{"formula": "Ba2Ge3Si", "sg": "Pnma, orthorhombic", "xc": "HSE06 hybrid DFT", "calculated band gap [eV]": 0.97}
{"formula": "Ca8Sn2Te9", "sg": "R-3m", "xc": "r²SCANh", "calculated band gap [eV]": 0.65}
{"formula": "arsenic telluride", "sg": "P-3c1, trigonal", "xc": "HSE06 hybrid DFT", "calculated band gap [eV]": 0.69, "experiment": "As2Te3 (monoclinic, C2/m): band gap = 1.0 eV (0 K)"}
{"formula": "BaCaTi2O6", "sg": "R3, rhombohedral", "xc": "HSE06 hybrid DFT", "calculated band gap [eV]": 4.27}
{"formula": "SrCaZr10Bi2N5", "sg": "Cmcm, orthorhombic", "xc": "r2SCAN meta-GGA", "calculated band gap [eV]": 0.00}
{"formula": "palladium selenite", "sg": "P21/m, monoclinic", "xc": "HSE06+D3", "calculated band gap [eV]": 3.08, "experiment": "PdSeO3 (P21/m): optical gap = 2.71 eV (nanostructure, 2 layers, UV-vis absorption)"}
{"formula": "LiMg7Sn3VO16", "sg": "P2, monoclinic", "xc": "HSE06 hybrid DFT", "calculated band gap [eV]": 3.47}
{"formula": "Sr16AcBi7Sc7PaO48", "sg": "P-1, triclinic", "xc": "HSE06 hybrid DFT", "calculated band gap [eV]": 3.41}
{"formula": "Zn5Al18O32", "sg": "R3m, rhombohedral", "xc": "HSE06 hybrid DFT", "calculated band gap [eV]": 5.50}
{"formula": "ZnBeSiO4", "sg": "I-4", "xc": "DD-r²SCANH with spin-orbit coupling", "calculated band gap [eV]": 8.05}
{"formula": "CuZr2N3", "sg": "R-3m, rhombohedral", "xc": "HSE06 hybrid DFT", "calculated band gap [eV]": 2.36}
{"formula": "BaLaMgSbO6", "sg": "Pc", "xc": "r2SCAN meta-GGA", "calculated band gap [eV]": 4.11}
{"formula": "silver antimonate", "sg": "Pn-3, cubic", "xc": "r2SCAN meta-GGA", "calculated band gap [eV]": 0.73, "experiment": "AgSbO3 (R-3): optical gap = 2.5 eV (at room temperature, by spectroscopic ellipsometry, on a pressed pellet)"}
{"formula": "NaGdHg30Se8S24", "sg": "Cm, monoclinic", "xc": "HSE06 hybrid DFT", "calculated band gap [eV]": 0.66}
{"formula": "Tl2ThF6", "sg": "P-62m, hexagonal", "xc": "HSE06 hybrid DFT", "calculated band gap [eV]": 4.71}
{"formula": "CeHf6O9N3", "sg": "P1", "xc": "HSE06 hybrid DFT", "calculated band gap [eV]": 2.92}